Computed values

compound; symmetry; case; method; remark; result; experimental value
CuAlMo₂O₈; #3; -; PET-MAD-S 1.6 (machine-learned potential); without LO-TO splitting; highest-frequency Γ mode without LO–TO splitting 826 cm⁻¹; -
Ca₂CrNbO₆; #11; -; r2SCAN; -; magnetic moment per atom 0.00 μB per atom; -
Co2NiAl; P-6m2; -; MS2; doubtful: it includes the strain energy of another functional's geometry; ΔH_f -0.11 eV/atom; -
YSc2In2N5; R-3m; +1.6% biaxial strain in the (0001) plane, other dimensions held; PET-OMAD-S (machine-learned potential); -; "total energy per atom referenced to zero strain 8.443 meV atom⁻¹; mean in-plane stress σ_∥ (positive = tensile) 6.612 GPa"; -
B1 caesium bromide; -; ε_biax = -3% in the (001) plane; PBE+D4; -; V/N 46.1 Å³/atom; -
SrPbTi₂O₆; #123; ε_biax = +1% in the (001) plane; LDA; -; "total energy per atom referenced to zero strain 2.656 meV atom⁻¹; mean in-plane stress σ_∥ (positive = tensile) 3.893 GPa"; -
bcc niobium metal; -; -; PBE; -; "lattice parameter a 3.306 Å; ρ 8.538 g/cm³; ⟨d_NN⟩ 2.863 Å"; a = 3.294 Å (bcc, 293 K, X-ray diffraction), density 8.55 g/cm³ (298 K)
titania (TiO₂); #194; -; PET-OMAD-S (machine-learned potential); -; V/N 24.1 Å³/atom; TiO2 (P42/mnm): volume 10.39 Å³/atom (300 K, diffraction)
Be₃C₂Ge; #194; -; PBEsol; -; calculated E_gap 0.00 eV; -
KInBr₂; #164; -; PBE; -; "single-crystal elastic constant C33 27.13 GPa; single-crystal elastic constant C44 8.26 GPa"; -
CsCl-type HfRu; -; ε_biax = -3% in the (110) plane; MACE-MPA-0 (machine-learned potential); -; V/N 16.5 Å³/atom; unstrained HfRu (Pm-3m): volume 16.77 Å³/atom (diffraction)
EuGa4; I4/mmm; -; LDA (VWN); -; magnetic moment per atom 1.38 μB per atom; saturation moment per atom 1.38 μB (single crystal, in a saturating field, saturation magnetization)
Zr₂TiSiO₈; #119; ε_biax = -1% in the (001) plane; MACE-MPA-0 (machine-learned potential); -; "total energy per atom referenced to zero strain 2.446 meV atom⁻¹; mean in-plane stress σ_∥ (positive = tensile) -3.312 GPa"; -
SnSSe; -; sheet; PBE; doubtful; ionization potential (IP) 6.30 eV; -
CuAu-ordered AlGaAs2; P-4m2; -; r²SCAN+D4; without LO-TO splitting; highest-frequency Γ mode without LO–TO splitting 378 cm⁻¹; -
Ga₃As₂Sb; #156; same cell size and shape as In₃As₂Sb; PBEsol; -; "⟨d_NN⟩ 2.643 Å; average of the 4 shortest interatomic distances from the Ga site 2.694 Å"; -
Zn2SSe; R-3m; -; PBEsol; -; V/N 17.0 Å³/atom; -
2H-molybdenum(IV) sulfide; -; at 0.5 GPa; rev-vdW-DF2; doubtful; c 12.23 Å; MoS2 (P63/mmc) at ambient pressure: a = 3.161, c = 12.299 Å
KCuZrS₃; #63; -; LAK; doubtful; electron effective mass m* 0.88 m_e; -
TaMoSe4; P-3m1; -; PBE+D3(BJ); -; V/N 20.6 Å³/atom; -
Hg₇S₄Se₃; #160; -; PET-MAD-S 1.6+D3(BJ) (machine-learned potential); -; single-crystal elastic constant C44 10.15 GPa; -
lanthanum copper oxyselenide (LaCuOSe); #129; -; PBEsol; without LO-TO splitting; highest-frequency Γ mode without LO–TO splitting 437 cm⁻¹; -
MgMnO₂; #166; -; LDA+U; not the ground state; calculated E_gap 1.72 eV; -
ScAgTi₂O₆; #121; -; LDA; -; ΔH_f -2.90 eV/atom; -